spinel ZnCr2S4 in Fd-3m by HSE06 hybrid DFT (remark: without LO-TO splitting) → top optical phonon 388 cm-1
K3YF6 in P21/c by vdW-DF3-opt2 (remark: without LO-TO splitting) → top optical phonon 456 cm-1
FePS3 (iron phosphorus trisulfide) in C2/m by PBE+U (remark: without LO-TO splitting) → top optical phonon 552 cm-1; vs lab value: highest zone-centre phonon = 579 cm⁻¹ (single crystal, 295 K, Raman)
orthorhombic Sb2Se3 in Pnma by r2SCAN meta-GGA (remark: without LO-TO splitting) → top optical phonon 234 cm-1; vs lab value: highest zone-centre phonon = 213.3 cm⁻¹ (orthorhombic Pbnm, single crystal, Raman spectroscopy)
CdSiP2 (cadmium silicon phosphide) in I-42d by BEEF-vdW (remark: without LO-TO splitting) → top optical phonon 461 cm-1
tetragonal barium molybdate by RPBE (remark: without LO-TO splitting) → top optical phonon 864 cm-1; vs lab value: highest zone-centre phonon = 892 cm⁻¹ (spontaneous Raman)
cubic zirconium dioxide in Fm-3m by revPBE+D3 (remark: without LO-TO splitting) → top optical phonon 567 cm-1; vs lab value: ZrO2 (monoclinic, P21/c): highest zone-centre phonon = 757 cm⁻¹ (highest Raman-active mode, Raman spectroscopy)
mohite (dicopper tin trisulfide) by r2SCAN meta-GGA (remark: without LO-TO splitting) → top optical phonon 354 cm-1
zircon-type thulium orthophosphate by B3LYP (remark: without LO-TO splitting) → top optical phonon 1055 cm-1; vs lab value: highest zone-centre phonon = 1061 cm⁻¹ (295 K, micro-Raman)
Cu2CoSnS4 in I-42m by LAK (remark: without LO-TO splitting) → top optical phonon 337 cm-1
AlN (aluminum nitride) by DFT (PBE) (remark: without LO-TO splitting) → top optical phonon 705 cm-1; vs lab value: AlN (F-43m): highest zone-centre phonon = 646 cm⁻¹ (film, infrared spectroscopic ellipsometry)
B2 cesium bromide by rev-vdW-DF2 (remark: without LO-TO splitting) → top optical phonon 74 cm-1; vs lab value: highest zone-centre phonon = 76.39 cm⁻¹ (measured phonon dispersion)
zircon-type yttrium orthophosphate by PBE0 (remark: without LO-TO splitting) → top optical phonon 1074 cm-1; vs lab value: highest zone-centre phonon = 1058 cm⁻¹ (Raman)
rock-salt BaSe in Fm-3m by DFT (PBE) (remark: without LO-TO splitting) → top optical phonon 99 cm-1; vs lab value: highest zone-centre phonon = 100 cm⁻¹ (infrared reflection TO mode)
cubic gallium(III) nitride by DFT (PBE) (remark: without LO-TO splitting) → top optical phonon 517 cm-1; vs lab value: highest zone-centre phonon = 552 cm⁻¹
rock-salt rubidium bromide in Fm-3m by r2SCAN+rVV10 (remark: without LO-TO splitting) → top optical phonon 96 cm-1; vs lab value: RbBr (Fm-3m): highest zone-centre phonon = 88 cm⁻¹ (film, far-infrared transmission)